{"formula": "Hf3Ta2", "sg": "R-3m", "xc": "r²SCAN", "ΔH_f [eV/atom]": 0.18}
{"formula": "GaRhI₆ (gallium rhodium iodide)", "sg": "F222, #22", "xc": "r²SCAN+D4", "ΔH_f [eV/atom]": -0.40}
{"formula": "CsTlHfO₃ (cesium thallium hafnium oxide)", "sg": "Cmcm, #63", "xc": "r²SCAN", "volume [Å^3/atom]": 22.1}
{"formula": "CuAu3S2", "sg": "R-3m", "xc": "r²SCAN+rVV10", "net magnetization [μB per atom]": 0.00}
{"formula": "Cs₂TlYI₆ (cesium thallium yttrium iodide)", "sg": "Fm3̄m, #225", "xc": "HSE06, on the structure from HSEsol", "optical dielectric constant ε_∞ calculated with HSE06": 3.59}
{"formula": "Na₄NiPd₃F₁₂ (sodium nickel palladium fluoride)", "sg": "R3, #146", "xc": "r²SCAN+U", "ΔH_f [eV/atom]": -2.19}
{"formula": "RbLi₂As (rubidium lithium arsenide)", "sg": "Pmmn, #59", "xc": "r²SCAN+rVV10", "crystallographic density D_x [g/cm3]": 2.94, "ΔE vs. competing phases [meV atom⁻¹]": -12, "atomization energy per atom [eV/atom]": 2.49}
{"formula": "Nb₃Br₈ (niobium bromide)", "sg": "P3m1, #156", "xc": "r²SCAN+D4", "volume [Å^3/atom]": 26.7, "lab value": "Nb3Br8 (R-3m): volume 25.64 Å³/atom (diffraction)"}
{"formula": "Mn₃(BO₃)₂", "sg": "R32, #155", "xc": "r²SCAN+U", "crystallographic density D_x [g/cm3]": 4.09, "ΔE vs. competing phases [meV atom⁻¹]": 55, "lab value": "Mn3(BO3)2 (jimboite, Pnnm): density 4.09 g/cm³ (calculated from X-ray cell)"}
{"formula": "ZnInGaS₄ (zinc indium gallium sulfide)", "sg": "P6₃mc, #186", "xc": "r²SCAN+rVV10", "volume [Å^3/atom]": 21.2}
{"formula": "PdSc₆I₁₀ (palladium scandium iodide)", "sg": "P1̄, #2", "xc": "r²SCAN+rVV10", "volume [Å^3/atom]": 32.5}
{"formula": "RbTlZn₂F₆ (rubidium thallium zinc fluoride)", "sg": "Fm3̄m, #225", "xc": "HSEsol", "calculated minimum direct band gap [eV]": 6.09, "crystallographic density D_x [g/cm3]": 6.50, "ΔE vs. competing phases [meV atom⁻¹]": -1}
{"formula": "LaV2B6", "sg": "Immm", "xc": "PBE", "net magnetization [μB per atom]": 0.00}
{"formula": "HfH3", "sg": "Fm-3m", "xc": "r²SCAN", "crystallographic density D_x [g/cm3]": 11.18, "ΔE vs. competing phases [meV atom⁻¹]": 244, "atomization energy per atom [eV/atom]": 3.50, "electronic density of states at the Fermi level N(E_F) [per eV per atom]": 0.43}
{"formula": "NpFe4P12", "sg": "Im-3", "xc": "r²SCAN", "crystallographic density D_x [g/cm3]": 5.95, "ΔE vs. competing phases [meV atom⁻¹]": -47, "atomization energy per atom [eV/atom]": 4.31}
{"formula": "TlAgS (thallium silver sulfide)", "sg": "P2₁/m, #11", "xc": "optB86b-vdW", "crystallographic density D_x [g/cm3]": 7.63, "ΔE vs. competing phases [meV atom⁻¹]": 34}
{"formula": "W₂Mo₂N₃ (tungsten molybdenum nitride)", "sg": "R3m, #160", "xc": "PBEsol", "crystallographic density D_x [g/cm3]": 13.27, "electronic density of states at the Fermi level N(E_F) [per eV per atom]": 0.46}
{"formula": "CdSeO₄", "sg": "Cmcm, #63", "xc": "r²SCAN+rVV10", "net magnetization [μB per atom]": 0.00}
{"formula": "Li₂SrSnS₄ (lithium strontium tin sulfide)", "sg": "I4̄2m, #121", "xc": "the RPA on the volume (on PBEsol's orbitals)", "V_RPA [Å^3/atom]": 21.90, "lab value": "volume 21.94 Å³/atom (296 K, diffraction)"}
{"formula": "CaPt2O4", "sg": "P42/mmc", "xc": "PBEsol", "volume [Å^3/atom]": 13.0}
{"formula": "ZrIBr₂", "sg": "Amm2, #38", "xc": "HSEsol", "calculated energy gap [eV]": 0.99}
{"formula": "La-Pd-Bi compound La₆Pd₇Bi₆", "sg": "Cm, #8", "xc": "r²SCAN", "average density of states on the emptier side [per eV per atom]": 0.45}
{"formula": "Eu₂BeSi₃ (europium beryllium silicide)", "sg": "P6/mmm, #191", "xc": "r²SCAN", "shear modulus [GPa]": 62.9, "modulus of elasticity [GPa]": 146}
{"formula": "AlCrF6", "sg": "Imma", "xc": "r²SCAN", "net magnetization [μB per atom]": 0.00}